First-principles data

- Y2CoNi4Si3 (P-4m2, #115), -1% strain applied along the [100] axis: DFT (r2SCAN) theoretical energy gap 0.0 eV
- C7H3IN4 (P21, #4), at p = 3 GPa: rVV10 volume 11 Å3/atom [measured: C7H3IN4 (P21) at ambient pressure: volume 13.22 Å³/atom (100 K, diffraction)]